trigonal indium trichloride [P-3m1], under 12 GPa pressure
functional: PBEsol
atomic volume: 20.4 Å³ per atom

zinc-blende ZnS, (001) biaxial strain, ε∥ = +2%, ε⊥ = 0
functional: LDA
εs: 9.2
experimental value: unstrained ZnS (F-43m): static permittivity = 8.9 (300 K, oscillator fit to infrared reflectivity)

La2Ti2O7 [Cmc21], -1.5% biaxial strain in the (010) plane, other dimensions held
functional: HSEsol
calculated VBM–CBM gap: 4.32 eV
experimental value: unstrained La2Ti2O7 (P21): optical gap = 4.0 eV

orthorhombic silicon(IV) oxide [Pna2_1]
functional: PW91
electron effective mass: 0.73 m0
experimental value: SiO2 (amorphous): electron mass = 0.5 m_e (film, tunnelling effective mass, thermally grown thin oxide, Fowler-Nordheim tunnelling)

tetragonal PdCoSi2 [P4mm]
functional: PBE
atomic volume: 12.9 Å³ per atom

AlB5N6 [R32], +1.6% uniaxial strain along [11-20]
functional: PBE+D4
mh* (harmonic average over directions): 1.009 m0

orthorhombic GdYGe2 [Amm2], +1% (100) biaxial strain
functional: PBEsol
longest Gd–neighbour distance in the first coordination sphere: 3.229 angstrom
strain perpendicular to the (100) plane: -0.595 %

cubic TiNbCo4 [F-43m]
functional: revPBE
mean density of states in a window of roughly ±0.2 eV centred on EF: 1.502 states/eV per atom

orthorhombic BaAg2TiSe4 [I222], -1% (010) biaxial strain
functional: PET-MAD-S 1.6 (machine-learned potential)
atomic volume: 27.0 Å³ per atom

cubic NaAg [Fd-3m], constrained to the NaIn lattice
functional: PBE
mean density of states in a window of roughly ±0.2 eV centred on EF: 0.336 states/eV per atom
mean magnitude of the group velocity on the Fermi surface: 8.505 10⁵ m/s
Drude plasma energy ħω_p averaged over directions: 5.291 eV
mean ρ0 × λ over crystal directions: 16.53 10⁻¹⁶ Ω m²

tetragonal iron trigallide [P4_2/mnm], constrained to the OsGa3 lattice
functional: r2SCAN
mean nearest-neighbour distance: 2.463 angstrom
average Fe-site bond length (9 nearest neighbors): 2.566 angstrom

ZnSnSeTe [R3m]
functional: PBE
enthalpy of formation: -0.33 eV per atom

hexagonal ordered Ge0.75Si0.25 [P6_3mc], (0001) biaxial strain, ε∥ = -2.4%, ε⊥ = 0
functional: PBEsol
strain energy: 16.84 meV atom⁻¹
average in-plane normal stress (+ tensile, − compressive): -5.318 GPa

trigonal lithium gallium disulfide [P3m1]
functional: GW (G0W0@PBE)
calculated min. direct gap: 2.230 eV
experimental value: LiGaS2 (Pna21): band gap = 4.15 eV

tetragonal InBSb2 [P-4m2], uniaxial strain ε = +3% along [001]
functional: PET-OMat-S (machine-learned potential)
atomic volume: 26.6 Å³ per atom

BiInSe3, isolated sheet, uniaxial strain of +1.2% in the sheet plane, transverse to the shortest primitive vector
functional: HSE06@PBE
VBM depth below vacuum: 6.07 eV

NiO, sheet, -1.2% uniaxial strain in its plane, at right angles to a shortest lattice vector
functional: WC
calculated VBM–CBM gap: 0.00 eV

Pb2AsTaO6 [Amm2]
functional: HSE06@PBE
calculated min. direct gap: 2.307 eV

WMo2ReSe8, sheet, on the lattice of WMo2ReS8
functional: PBEsol
work function: 3.96 eV

orthorhombic Hf2ZrCN2 [Imm2], +2% (001) biaxial strain
functional: PBEsol
mean density of states in a window of roughly ±0.2 eV centred on EF: 0.262 states/eV per atom

orthorhombic Cd5S3SeTe [Imm2]
functional: LDA
enthalpy of formation: -0.56 eV per atom

rhombohedral TaCu [R-3m], (0001) biaxial strain, ε∥ = +2.25%, ε⊥ = 0
functional: PET-MAD-S 1.6 (machine-learned potential)
strain energy: 16.52 meV atom⁻¹
average in-plane normal stress (+ tensile, − compressive): 6.766 GPa

rhombohedral CaCdSn2O6 [R3]
functional: WC
calculated min. direct gap: 1.772 eV

monoclinic TaW2Mo [P2/m], +2% uniaxial deformation along [010], cell otherwise fixed
functional: PBEsol
mean nearest-neighbour distance: 2.734 angstrom
minimum distance from Mo to its nearest neighbors: 2.736 angstrom
longest Mo–neighbour distance in the first coordination sphere: 2.777 angstrom